Simulation summary

PET-OMat-S (machine-learned potential) predicts that Cs2Ta2Se3S3 [P3m1] (2 + 2 superlattice) has a formation energy of -1.09 eV/atom.
PBEsol predicts that Al2SbAs [P-4m2] (1 + 1 superlattice) (remark: doubtful) has a static dielectric constant ε_0 of 13.0.
PBE+D3(BJ) gives an isolated sheet of Sb2Se3 (two layers, parallel, Se over Sb) a VBM depth below vacuum of 5.16 eV.
PBE predicts that BaSrTi2O6 [P4/mmm] (1 + 1 superlattice) has a calculated energy band gap of 1.84 eV. As measured, Ba0.5Sr0.5TiO3 (alloy, Pm-3m) has an optical gap of 3.05 eV (film, spin-coated at 5500 rpm on Si, annealed at 850 C, Tauc plot from reflectance).
PBEsol gives Ni2MnFe [P-6m2] (1 + 1 superlattice) (remark: doubtful: a reported test of magnetic order or of stability may not show what is said of it) a net magnetization of 0.68 μB/atom.
HSE06@PBE gives an isolated sheet of Sb2Se2Te (two layers, parallel, Se over Se) (remark: doubtful) an electron affinity (EA) of 4.04 eV.
PBEsol predicts that MoGeSi [I4mm] has a unit-cell edge length a of 3.245 Å, a lattice parameter c of 8.010 Å, a density of 7.742 g cm⁻³, an average nearest-neighbour interatomic distance of 2.618 Å and a mean interatomic distance between molybdenum and its 10 nearest neighbouring atoms of 2.653 Å.
PET-OMat-S (machine-learned potential) predicts that Rb2Li2SeS [Pmm2] (3 + 3 superlattice) has an atomic volume of 25.7 A^3/atom.
PBE predicts that IrPtNi2GeSi3 [Pm] (1 + 1 superlattice) has a calculated energy band gap of 0.00 eV.
MACE-MPA-0 (machine-learned potential) gives InGaPSb [Pmm2] a formation energy of -0.18 eV/atom.
PBE+D3(BJ)+SOC predicts that an isolated sheet of GaCBr (two layers, parallel, Br over Ga) has a work function φ of 5.49 eV.
PBEsol predicts that Ge2SnSiO8 [P1] (2 + 2 superlattice) has an atomic volume of 15.5 A^3/atom.
r2SCAN+rVV10 predicts that an isolated sheet of WSeTe (two layers, parallel, Se over a hollow) has a calculated energy band gap of 0.68 eV.
r2SCAN+rVV10 predicts that FeCoNi [I4mm] (remark: doubtful: it includes the strain energy of another functional's geometry) has a formation energy of -0.03 eV/atom.
Stillinger-Weber (force field) predicts that CdHgZn2S2Se2 [P3m1] (3 + 3 superlattice) has an atomic volume of 23.9 A^3/atom.
r²SCAN gives LaScLu2O6 [P3m1] (1 + 1 superlattice) a calculated energy band gap of 3.89 eV.
HSEsol gives an isolated sheet of Bi2Te3 (two layers, parallel, Te over Te) a calculated smallest valence-to-conduction band gap at the same k-point of 1.300 eV.
LDA gives Ti2Pt2SiGe [P-4m2] (1 + 1 superlattice) (remark: doubtful) a mean high-frequency relative permittivity of 18.67 and a direction-averaged n(0) of 4.321.
LDA gives Ag2PdSn [Pmn21] (remark: doubtful: it includes the strain energy of another functional's geometry) a formation energy of -0.21 eV/atom.
PET-MAD-S 1.6 (machine-learned potential) gives Cd2ZnHgSe2Te2 [Pc] (2 + 2 superlattice) a formation energy of -0.57 eV/atom.
PET-MAD-S 1.6 (machine-learned potential) predicts that LaTeF [P63mc] has an atomic volume of 28.2 A^3/atom.
PBE+D2 predicts that Pd2Ni2SeSTe2 [P3m1] (2 + 2 superlattice) (remark: doubtful: it includes the strain energy of another functional's geometry) has a formation energy of -0.17 eV/atom.
GFN1-xTB (tight binding) predicts that W4S4Se3Te [Pm] (remark: doubtful: it relaxed to a cell whose proportions differ from the given one's by over 8%) has an atomic volume of 17.9 A^3/atom.
RPBE gives Cu2OSe [C2] a near-Fermi-level density of states (DOS, window half-width ≈ 0.4 eV) of 0.404 states/eV per atom.
rev-vdW-DF2 predicts that Hf2S2TeSe [P2/m] (2 + 2 superlattice) has an atomic volume of 25.2 A^3/atom.
vdW-DF2 predicts that a sheet of TiS2 (two layers, parallel, S over S) has a binding energy per unit area between the two layers of 0.278 J/m².
PBE predicts that 4H hexagonal Ag has a unit-cell edge length a of 2.940 Å, a lattice parameter c of 9.545 Å, a density of 10.03 g cm⁻³, an average nearest-neighbour interatomic distance of 2.928 Å and a mean interatomic distance between silver and its 12 nearest neighbouring atoms of 2.934 Å. Experimentally, it has a = 2.886, c = 10 Å (diffraction). Experimentally, Ag (Fm-3m) has a density of 10.5 g/cm³ (bulk).
r2SCAN+rVV10 predicts that MnWSi2 [Amm2] has a near-Fermi-level density of states (DOS, window half-width ≈ 0.4 eV) of 0.592 states/eV per atom.
PBE gives Ti6AlInC2 [P4/mmm] (1 + 1 superlattice) (remark: doubtful: it includes the strain energy of another functional's geometry) a formation energy of -0.60 eV/atom.
PBEsol predicts that KNaLi2Te2 [Pccm] (2 + 2 superlattice) has an atomic volume of 26.8 A^3/atom.
PBE gives Ti4Al2BiSb [Pmm2] (2 + 2 superlattice) a formation energy of -0.18 eV/atom.
PBEsol gives NaLaTi2O6 [P4/mmm] (remark: doubtful) an orientationally averaged effective hole mass (harmonic average) of 1.211 m₀.